Calculated properties

mBEEF gives HgS in P4₂/mnm, #136 a calculated E_gap of 0.00 eV. When HgS (hexagonal, P3121) is measured, the band gap is 2.0 eV (300 K).

PBEsol+DMFT gives CaMnCr₄Se₈ in F4̄3m, #216 (-1% axial strain in the [111] direction) a calculated E_gap of 1.17 eV.

HSE gives NiSiO3 in R3c a calculated E_gap of 5.15 eV.

HSE predicts that Ni₂B in P6₃/mmc, #194 has a calculated E_gap of 0.00 eV. Experiment gives Ni2B (I4/mcm) a band gap of 0 eV (metallic, no gap).

GGA-PBEsol predicts that RbMoSeO₆ in P312, #149 (lattice fixed to that of RbMoTeO₆) has a calculated E_gap of 0.00 eV.

HSE predicts that Ga₂Al₃As₃Sb₂ in Imm2, #44 has a calculated E_gap of 1.39 eV.

SCAN+rVV10 predicts that Mg₂BeHgTe₄ in P4̄2m, #111 has a calculated E_gap of 1.13 eV.

HSE predicts that PdAuSb₂ in P3̄m1, #164 has a calculated E_gap of 0.00 eV.

SCAN+rVV10 predicts that TaNb₃C₄ in Pm3̄m, #221 has a calculated E_gap of 0.00 eV.

r2SCAN+D3(BJ)-ATM+SOC gives Nb₃CuN in Pm3̄m, #221 a calculated E_gap of 0.00 eV.

HSE gives AgSbS in C2/m, #12 (at 1.5 gigapascals) (remark: doubtful: this method may have relaxed the cell to another structure than the given one) a calculated E_gap of 0.59 eV.

LDA predicts that Mg₂Si in Fm3̄m, #225 (at 6 gigapascals) has a calculated E_gap of 0.00 eV. Experiment gives Mg2Si (Fm-3m) at ambient pressure a band gap of 0.77 eV (extrapolated to 0 K).